PET-OMat-S (machine-learned potential) predicts that silver sulphide (Fm-3m) has a ΔE relative to Cmcm of 77.02 meV per atom. In experiments on unstrained CoFeNiPd (alloy, Fm-3m), the saturation moment per atom is 1.453 μB (50 K, isothermal magnetization). GGA-PBEsol gives CoFeNiPd (Pmmm) (-1% [100] uniaxial strain) a magnetization M of 1.37 μB/atom. GGA-PBEsol gives Mg3SeTe2 (Immm) a formation energy of -0.95 eV atom⁻¹. PBEsol+D3(BJ) gives potassium tetrafluoroindate (I4/mcm) (remark: doubtful) a hole eff. mass (directional harmonic avg.) of 3.272 m0. GGA-PBEsol gives O6Si2Ti (C222) (uniaxial strain ∥ [100]: +2%, transverse dimensions constant) a ⟨d_NN⟩ of 1.650 Å, a d_min(Si–first shell) of 1.629 Å and a longest center-to-vertex distance in the Si coordination polyhedron of 1.633 Å. HSE03 gives a two-dimensional (2D) nanosheet of molybdenum disulphide (at the lattice parameters of MoSe2) a theoretical bandgap energy of 1.27 eV. GGA-PBEsol predicts that AsLi6NbO8 (P2) (+1% [010] uniaxial strain) has an average volume per atom of 9.0 Å3/atom. PET-OMAD-S (machine-learned potential) gives Al2B5P8Sc (Cm) a formation energy of -0.21 eV atom⁻¹. WC gives Al3CoTaTi (Amm2) (+2.25% (010) biaxial strain) a DOS within ~0.2 eV of E_F of 0.489 states/eV per atom. r2SCAN+rVV10 gives Ag4AsSbSr (R3m) a DOS within ~0.2 eV of E_F of 0.131 states/eV per atom. vdW-DF-C09 gives Ba2O9SrTi3 (Cmmm) (remark: doubtful: it includes the strain energy of another functional's geometry) a formation energy of -3.57 eV atom⁻¹. GGA-PBEsol predicts that PbCdSnH2 (P3m1) has a mass density of 7.845 g/cc, a ⟨d_NN⟩ of 2.010 Å, a unit-cell parameter a of 4.781 Å, a cell length c of 4.709 Å and an average nearest-neighbor distance at the 6-coordinate Pb site of 2.792 Å. GGA-PBE predicts that Heusler GeMnNi2 (Fm-3m) has a magnetization M of 0.95 μB/atom. PBE+U gives Na4MnF7 (I-4m2) a magnetization M of 0.00 μB/atom. DFT-LDA gives a sheet of ZnO an EA of 4.01 eV. GFN1-xTB (tight binding) gives B4N3P (P-6m2) (remark: doubtful: it relaxed to a cell whose proportions differ from the given one's by over 8%) a lowest zone-centre optic mode frequency (negative when imaginary) of -734.4 cm⁻¹. PBE+D3(BJ) gives GaInTe2 (P-6m2) a lowest zone-centre optic mode frequency (negative when imaginary) of 21.41 cm⁻¹. rev-vdW-DF2 predicts that O2PbZn (P4mm) (uniaxial strain ∥ [100]: +2%, transverse dimensions constant) has a theoretical direct gap E_g,dir of 1.943 eV. In experiments on MgSiO3 (enstatite, Pbca), the band gap is 8.8 eV (300 K, normal-incidence specular reflectance). GGA-PBE gives akimotoite (magnesium metasilicate) a theoretical direct gap E_g,dir of 5.937 eV. DFT-LDA gives S3SeVZr (P3m1) a highest spin magnetic moment among all atomic sites of 1.032 Bohr magnetons. GGA-PBEsol gives L12 Ni3Pt (Pm-3m) an average volume per atom of 11.7 Å3/atom. Experimentally, Fe2SnV (Fm-3m) has a volume of 13.23 Å³/atom (diffraction). SevenNet-l3i5 (machine-learned potential) gives Fe2SnV (I4/mmm) (remark: doubtful) an average volume per atom of 13.4 Å3/atom. PET-OMat-S (machine-learned potential) predicts that HgMgSeTe (P4/mmm) has a lowest zone-centre optic mode frequency (negative when imaginary) of -39.16 cm⁻¹. GGA-PBE predicts that CLuRe2Si (Cmcm) has a DOS within ~0.2 eV of E_F of 0.437 states/eV per atom.